First-principles data

In the lab, SrHfO3 (cubic perovskite, Pm-3m) shows a band gap of 6.1 eV. Within PBE0@PBE, orthorhombic SrHfO₃ (No. 74) is found to have a theoretical band gap of 6.49 eV.
Within HSE06@PBE, tetragonal Hf₂SnSiO₈ (No. 119) is found to have a theoretical band gap of 5.33 eV.
Within r²SCAN, cubic TiNi₃ (No. 221) (at the lattice parameters of TiPt₃) is found to have a theoretical band gap of 0.00 eV.
rhombohedral Li₄TaBiNb₂O₁₂ (No. 146) (+3% strain along the [0001] axis, no transverse cell relaxation) was studied in r2SCAN+D3(BJ), where its theoretical band gap equals 2.26 eV.
Within PBE, GaNbO4 (Pmc21) is found to have a theoretical band gap of 2.07 eV.
Within PBE+rVV10L, trigonal Sn₃S₂Se₄ (No. 156) is found to have a theoretical band gap of 0.57 eV.
As measured, In3GaAs4 (alloy, F-43m) has a band gap of 0.57 eV (13 K, photoluminescence). Within PBEsol, luzonite-type In₃GaAs₄ (No. 215) is found to have a theoretical band gap of 0.00 eV.
In the lab, NiBr2 (R-3m) shows a band gap of 3.5 eV (single crystal, 100 K, photoconductivity). Within PBE+D3(BJ), rhombohedral NiBr₂ (No. 166) is found to have a theoretical band gap of 0.59 eV.
cubic Lu₃GaN₄ (No. 221) was studied in LDA, where its theoretical band gap equals 0.00 eV.
A freestanding sheet of GeBi₂Te₄ was studied in HSE06@PBE, where its theoretical band gap equals 1.38 eV.
Measurements on Ag2SO4 (Fddd) find an optical gap of 3.86 eV (at room temperature, by diffuse reflectance, on a polycrystalline sample). orthorhombic Ag₂SO₄ (No. 70) ((100) biaxial strain, ε = -3%) was studied in r²SCAN, where its theoretical band gap equals 1.77 eV.
trigonal ScGe₂SbTe₅ (No. 156) was studied in HSEsol, where its theoretical band gap equals 0.69 eV.
Within r²SCAN, monoclinic HfTiC₂ (No. 8) is found to have a theoretical band gap of 0.00 eV.
Within HSE06@PBE, rhombohedral Bi₂LuAlO₆ (No. 146) is found to have a theoretical band gap of 4.36 eV.
trigonal GaY₃N₄ (No. 156) was studied in PBEsol, where its theoretical band gap equals 0.90 eV.
Within PBE, orthorhombic Ga₃PBi₂ (No. 44) is found to have a theoretical band gap of 0.00 eV.
In the lab, Cs2PbSnI6 (alloy, Pnma) shows a band gap of 1.35 eV (film, optical absorption onset). Within PBE+D3(BJ), tetragonal Cs₂PbSnI₆ (No. 83) (external pressure of 4 GPa) (remark: doubtful: so small a gap may close between the k-points) is found to have a theoretical band gap of 0.07 eV.
trigonal Ga₄Te₂SeS (No. 156) was studied in PBE+D3, where its theoretical band gap equals 0.48 eV.
monoclinic Au₂PbS₃ (No. 9) was studied in HSE06@PBE, where its theoretical band gap equals 0.86 eV.
Within HSE06@PBE, monoclinic Li₄AgF₅ (No. 12) ((001) biaxial strain, ε = +1.5%) is found to have a theoretical band gap of 4.75 eV.
Within PBE, rhombohedral YSc₂Ga₂N₅ (No. 160) is found to have a theoretical band gap of 0.90 eV.
Within HSE06, a freestanding sheet of ScBiSb₂Se₂Te₄ (+3% uniaxial strain along the shortest lattice vector) is found to have a theoretical band gap of 1.17 eV.
orthorhombic Mo₂RhPt (No. 25) ((100) biaxial strain, ε = +0.8%) was studied in RPBE, where its theoretical band gap equals 0.00 eV.
A freestanding sheet of Nb₂MoReSeS₇ (both in-plane lattice constants changed by +1.5%) was studied in revPBE, where its theoretical band gap equals 0.00 eV.
Within PBEsol, cubic Cr₃Pb (No. 223) (at the lattice parameters of Cr₃Ga) is found to have a theoretical band gap of 0.00 eV.
A sheet of PbSnI4 was studied in HSE06@PBE, where its theoretical band gap equals 2.76 eV.
Experimentally, unstrained Ge2Sb2Te5 (amorphous) has an optical gap of 0.7 eV (approximate). Ge2Sb2Te5 (Cm) (-3% biaxial strain in the (001) plane, other dimensions held) was studied in HSEsol, where its theoretical band gap equals 0.00 eV.
BaCaTi2O6 (Fm-3m) (on the lattice of BaSrTi2O6) was studied in HSE03, where its theoretical band gap equals 2.94 eV.
tetragonal HfZrO₄ (No. 115) ((001) biaxial strain, ε = -0.5%) was studied in HSE06@PBE, where its theoretical band gap equals 6.32 eV.
Within PBE, trigonal YLuO₃ (No. 164) (at the lattice parameters of LaLuO₃) is found to have a theoretical band gap of 3.83 eV.
monoclinic CdZn₅O₆ (No. 8) was studied in PBE, where its theoretical band gap equals 0.46 eV.
Ru4Ge3Si (R3) (+2% biaxial strain in the (11-20) plane) was studied in HSE06 (remark: doubtful: the step to a band edge, which was taken from another method's bands, may not hold here), where its theoretical band gap equals 0.49 eV.